1. Al4Ga3N3As4 [Imm2, No. 44]: MACE-MPA-0 (machine-learned potential) (remark: doubtful: it relaxed to a cell whose proportions differ from the given one's by over 8%) bulk modulus 82 GPa
2. potassium hexabromoosmate [Fm-3m, No. 225], uniaxial strain ε = +2% along [111]: r²SCAN volume 31 Å³/atom; vs measured: unstrained K2OsBr6 (Fm-3m): volume 30.35 Å³/atom (diffraction)
3. Pb2P2O7 [C2/m]: r²SCAN energy of formation -2.1 eV/atom
4. Lu5Se4O [I4/mmm, No. 139]: SOGGA11 volume 21 Å³/atom
5. FeCo2Pt5 [Imma]: EAM (force field) shear modulus (Hill average) 72.09 GPa, Young's modulus (Hill average) 197.6 GPa, highest zone-centre vibration of the computed cell 229.2 cm⁻¹, energy relative to the Cmmm order -6.964 meV/atom, Poisson's ratio (Hill average) 0.371, longitudinal speed of sound in a polycrystal 4.443 km/s
6. Au8TaZr [P4/m, No. 83]: r²SCAN calculated band gap 0.0 eV
7. CrTa7 [I4/mmm, No. 139]: r²SCAN bulk modulus 204 GPa
8. Hg3PbTe4 [Amm2, No. 38]: optB88-vdW (remark: doubtful: it includes the strain energy of another functional's geometry) energy of formation -0.1 eV/atom